Computed values

Compound & Space group & Case & Method & Result & observed \\
\hline
AlB2-type titanium diboride & P6/mmm & - & r2SCAN+D4 & ΔH_f -1.2 eV/atom & formation enthalpy = -328 kJ/mol (298 K, calorimetry) \\
cementite (triiron carbide) & - & - & LDA & m_spin(Fe) 0.56 μB & - \\
Ba2InTe5Y & Cmc21 & - & PBE0 & cell parameter a 4.550 Å; b-axis lattice constant 20.423 Å; length of lattice vector c 14.296 Å & a = 4.514, b = 20.087, c = 14.093 Å (153 K, diffraction, on the paper's own axes) \\
rutile osmium(IV) oxide & - & - & MS2 & net magnetization 0.0 μ_B/atom & - \\
B1 strontium monoselenide & - & on the r2SCAN+rVV10 structure & G0W0@PBE & computed electronic band gap 3.8 eV & band gap = 3.81 eV (NaCl type, single crystal, 2 K, indirect, X conduction band to Gamma valence band) \\
Cd3Cs2Te4 & Ibam & - & LAK & ΔH_f -0.9 eV/atom & - \\
zircon-type yttrium vanadate & - & - & HSEsol & cell parameter a 7.066 Å; length of lattice vector c 6.214 Å & a = 7.105, c = 6.29 Å (wakefieldite) \\
mullite-type BiMn2O5 & - & - & GGA-PBEsol & m_spin(Mn) 2.90 μB & - \\
HgS8Sb4 & C2/c & - & r2SCAN0 & average volume per atom 26 Å3/atom & volume = 24.06 Å³/atom (diffraction) \\
TiOBr (titanium(III) oxybromide) & Pmmn & - & HSE06+D3 & computed smallest direct band-gap energy E_g,dir 2.26 eV & band gap = 1.65 eV \\
sulvanite copper niobium selenide & P-43m & - & revPBE & ΔH_f -0.5 eV/atom & - \\
AsNb2Rb3Se11 & Cc & - & r2SCAN0 & computed smallest direct band-gap energy E_g,dir 2.96 eV & - \\